First-principles data

Compound; Space group; System; Functional; Remark; Result; experimental value
TiHgN2; P3m1; carbon on the nitrogen site (4-fold site), 1/18 substitution; DFT-LDA; doubtful: the moment doesn't fit the electron count, so bands are partly filled on this k-mesh; "total spin magnetic moment of the cell 0.731 μ_B; max. atomic spin moment m_s 0.100 μ_B"; -
Si7CGe6; P1; neutral germanium vacancy (site 2 of 6), 28-atom supercell, elemental reference states; PET-MAD-S 1.6 (machine-learned potential); -; ΔE_f 2.77 eV; -
TiHfSi4; F222; -; DFT (PBE); -; electronic density of states near the Fermi level (within about 0.4 eV) 0.332 states/eV per atom; -
AlAuLi2As2; R3m; cadmium on the lithium site (10-fold site), 12.5% Cd substitution; DFT (PBEsol); -; electronic density of states near the Fermi level (within about 0.4 eV) 0.166 states/eV per atom; -
GeSb2Se4; R3m; -; r2SCAN meta-GGA; doubtful; electron band mass 0.19 m₀; -
wurtzite InN; P63mc; -; DFT (PBEsol); -; "unit-cell edge length a 3.539 Å; c lattice constant 5.716 Å; mass density 6.901 g/cc; mean nearest-neighbor separation 2.157 Å; average bond length from In to its 4 closest atoms 2.159 Å"; a = 3.548 Å (hexagonal), density = 6.89 g/cm³ (hexagonal)
SnHfGeSiO8; C2; -; SevenNet-l3i5 (machine-learned potential); -; formation energy referenced to the I-4 phases of Sn2GeSiO8 and Hf2GeSiO8 -3.126 meV atom⁻¹; -
GaInCu2O4; P-3m1; mercury on the gallium site, 1/4 substitution; DFT (PBEsol); -; "unit-cell edge length a 3.212 Å; c lattice constant 11.50 Å; ⟨d⟩ from the doped site to its 6 NNs 2.300 Å; change in cell volume per atom 4.449 %"; -
ZrO2; P42/nmc; (100) surface, 5.4 Å film; DFT (PBEsol); -; E_vac − E_CBM 2.16 eV; ZrO2 (phase not stated): electron affinity = 2.5 eV
B2CTe; P3m1; freestanding sheet, 3-layer stack; vdW-DF2; doubtful: differences from other cells or methods may come from unequal k-meshes, smearings or other settings; electronic density of states near the Fermi level (within about 0.2 eV) 0.233 states/eV per atom; -
AlFe3H; Pm-3m; neutral hydrogen vacancy, calculated in a cell of 40 atoms; RPBE; -; "electronic density of states near the Fermi level (within about 0.4 eV) 0.692 states/eV per atom; spin polarization ratio near the Fermi energy -64.81 %; total spin magnetic moment of the cell 49.54 μ_B; max. atomic spin moment m_s 2.150 μ_B"; -
Pt3Se4Te2; P3m1; sheet, 1 layer; DFT-LDA; doubtful; electronic density of states near the Fermi level (within about 0.2 eV) 0.248 states/eV per atom; -
ZrGeO4 (0 0 1); I41/a; 5.3 Å slab; DFT (PBE); -; E_vac − E_CBM 3.94 eV; -
zinc-blende CdSe; -; -; PBE+D3(BJ); -; average volume per atom 29.0 Å³ per atom; CdSe (P63mc): volume = 28.05 Å³/atom (diffraction)
Ga3PAsSb; P3m1; (11-20) surface, 4.1 Å film; DFT (PBE); -; E_surf 0.38 J/m2; -
bulk Janus 3R-MoSSe; -; freestanding sheet, 2-layer stack; PBE+D3(BJ); doubtful; ionization energy 5.75 eV; -